Computed values

Calculations on Si$_{8}$TaW$_{3}$ (C2/m, no. 12) (+2% uniaxial deformation along [100]) with DFT-LDA yield a density of electronic states g(E) within roughly 0.4 eV on either side of the Fermi level of 0.220 states/eV per atom. Calculations on Ge2Si5C5 (Cm) with MACE-MPA-0 (machine-learned potential) (remark: doubtful: it relaxed to a cell whose proportions differ from the given one's by over 8%) yield an arithmetic mean of the Voigt and Reuss shear moduli of 50.86 GPa and a Hill-averaged Young's modulus of 135.5 GPa. With WC, we obtain for AsBa$_{4}$Bi (Cmcm, no. 63) (+0.75% (100) biaxial strain) an average volume per atom of 40 Å³/atom. Calculations on F$_{6}$Ir$_{3}$MnO$_{4}$ (Fm$\bar{3}$m, no. 225) with PBE+U yield a maximum local spin moment of 4.730 Bohr magnetons. Calculations on BiO$_{2}$RhS (P4mm, no. 99) with DFT (PBE) yield a density of electronic states g(E) within roughly 0.2 eV on either side of the Fermi level of 0.485 states/eV per atom. Calculations on Al$_{2}$CNZr$_{4}$ (P$\bar{3}$1m, no. 162) with DFT (PBE) (remark: doubtful: it includes the strain energy of another functional's geometry) yield a formation energy from the elements of -1.0 eV/atom. With SevenNet-l3i5 (machine-learned potential), we obtain for HfLaNaO$_{6}$Ti (F$\bar{4}$3m, no. 216) a formation energy from the elements of -3.1 eV/atom. With MACE-MPA-0 (machine-learned potential), we obtain for Cu$_{2}$GaInO$_{4}$ (P$\bar{3}$m1, no. 164) a lowest Γ-point phonon frequency excluding acoustic modes (imaginary reported as negative) of 44.72 cm⁻¹. With GFN1-xTB (tight binding), we obtain for dinickel silicide (Fm$\bar{3}$m, no. 225) a lowest Γ-point phonon frequency excluding acoustic modes (imaginary reported as negative) of 131.4 cm⁻¹. Calculations on W13Co7Ni6 (R-3m) with DFT (PBE) yield an average volume per atom of 13 Å³/atom. In experiments on unstrained GaAs (zincblende, F-43m), the band gap is 1.43 eV. Calculations on zinc-blende GaAs (F-43m) (-2.4% biaxial strain in the (001) plane) with HSE06@PBE yield a calculated smallest valence-to-conduction band gap at the same k-point of 1.004 eV. Calculations on PtNiSi2 (Pmn21) (+2.4% uniaxial strain along [100], other dimensions held) with DFT (PBEsol) yield an average nearest-neighbour interatomic distance of 2.362 Å, a shortest center-to-vertex distance in the Si coordination polyhedron of 2.352 Å and a d$_{max}$ from Si to its first coordination shell of 2.785 Å. With DFT (PBE), we obtain for Cr$_{2}$HfN$_{6}$Ta$_{3}$ (Pmm2, no. 25) a crystallographic density D$_{x}$ of 12.03 g/cc, an average nearest-neighbour interatomic distance of 2.160 Å, a lattice parameter a of 3.093 Å, a lattice parameter b of 4.337 Å, a lattice constant c of 9.359 Å and a mean bond length between the Cr site and its 6 nearest neighbours of 2.165 Å. Calculations on AgAuSn$_{3}$ (C2, no. 5) (strained +1.2% in shear between [001] and [010]) with PBE+D3(BJ) yield a density of electronic states g(E) within roughly 0.2 eV on either side of the Fermi level of 0.373 states/eV per atom. Calculations on TiNbGe2Si2 (F222) (-2% uniaxial strain along [010]) with DFT (PBE) yield a density of electronic states g(E) within roughly 0.2 eV on either side of the Fermi level of 0.282 states/eV per atom, an energy relative to the unstrained structure of 5.459 meV per atom and a uniaxial stress σ (positive in tension) of -5.783 GPa. Calculations on AuZn$_{3}$ (Pm$\bar{3}$m, no. 221) with DFT (PBE) yield a bulk modulus B of 95 GPa. With PBE0@PBE, we obtain for an ultrathin sheet of Ga$_{2}$In$_{4}$SSe$_{5}$ (biaxial in-plane strain ε = -1.5%) (remark: doubtful) an E$_{vac}$ − E$_{VBM}$ of 6.9 eV. Calculations on Cd$_{2}$MgS$_{5}$Sn$_{2}$ (Imm2, no. 44) (ε$_{biax}$ = +1.6% in the (010) plane, all other strains zero) with DFT-LDA yield a density of electronic states g(E) within roughly 0.2 eV on either side of the Fermi level of 0.138 states/eV per atom, an energy relative to the unstrained structure of 5.874 meV per atom and a mean in-plane normal stress in the tension-positive convention of 2.718 GPa. With HSE06@PBE, we obtain for Ge$_{4}$SSe$_{2}$Te (Pm, no. 6) (+1% uniaxial deformation along [010]) a calculated band gap of 0.8 eV. As measured, Sn3N4 (γ, spinel, Fd-3m) at ambient pressure has a density of 7.42 g/cm³. Calculations on tin(IV) nitride (I$\bar{4}$3d, no. 220) (under an applied pressure of 20 GPa) with DFT (PBEsol) yield a crystallographic density D$_{x}$ of 8.764 g/cc, an average nearest-neighbour interatomic distance of 2.072 Å and a minimum nearest-neighbour distance for Sn of 2.072 Å. With r2SCAN+rVV10, we obtain for Al$_{2}$Ge$_{2}$O$_{5}$ (P$\bar{3}$m1, no. 164) a formation energy from the elements of -1.9 eV/atom. Calculations on GeO$_{8}$Si$_{3}$ (C2, no. 5) (-2% (001) biaxial strain) with RPBE yield a hole effective mass (harmonic mean over directions) of 2.442 m_e. With r2SCAN meta-GGA, we obtain for Mg$_{4}$STe$_{3}$ (P$\bar{4}$m2, no. 115) an average volume per atom of 30 Å³/atom. With PET-OMAD-S (machine-learned potential), we obtain for AlN$_{2}$Y (R$\bar{3}$m, no. 166) an arithmetic mean of the Voigt and Reuss shear moduli of 94.22 GPa, a Hill-averaged Young's modulus of 244.3 GPa, an elastic stiffness c11 of 346.4 GPa, an elastic stiffness c12 of 152.6 GPa, an elastic stiffness c13 of 94.97 GPa and an elastic stiffness c33 of 422.7 GPa. Calculations on CuHfInO$_{6}$Ti (R3, no. 146) with r2SCAN meta-GGA (remark: doubtful) yield a conduction-band effective mass of 2.34 m_e. Calculations on 1T-hafnium disulphide (P$\bar{3}$m1, no. 164) (ε$_{biax}$ = -3.6% in the (0001) plane, all other strains zero) with GW (G0W0@PBE) yield a calculated smallest valence-to-conduction band gap at the same k-point of 2.347 eV. Calculations on an ultrathin sheet of HfSSe (biaxial in-plane strain ε = +2%) with r2SCAN+rVV10 yield a calculated band gap of 1.4 eV. Measurements on LaAs (Fm-3m) find a volume of 28.72 Å³/atom (diffraction). Calculations on B1 lanthanum monoarsenide with DFT (PBEsol) yield an average volume per atom of 29 Å³/atom. Calculations on Ru$_{9}$Ta$_{2}$W (P4/mmm, no. 123) (+0.5% (001) biaxial strain) with DFT (PBEsol) yield a lattice parameter a of 3.858 Å, a lattice constant c of 11.49 Å, a crystallographic density D$_{x}$ of 14.13 g/cc, an average nearest-neighbour interatomic distance of 2.701 Å, a shortest center-to-vertex distance in the W coordination polyhedron of 2.685 Å and a d$_{max}$ from W to its first coordination shell of 2.728 Å. Calculations on BInN$_{2}$ (P3m1, no. 156) with DFT (PBEsol) yield a hole effective mass (harmonic mean over directions) of 0.378 m_e. Calculations on carborundum (P6$_{3}$/mmc, no. 194) with DFT (PBEsol) yield a density of electronic states g(E) within roughly 0.2 eV on either side of the Fermi level of 0.116 states/eV per atom and a ΔE relative to P3m1 of 711.8 meV per atom. With vdW-DF, we obtain for CoNi3Si8 (Cmmm) (-3% uniaxial strain along [001]) a density of electronic states g(E) within roughly 0.4 eV on either side of the Fermi level of 0.224 states/eV per atom.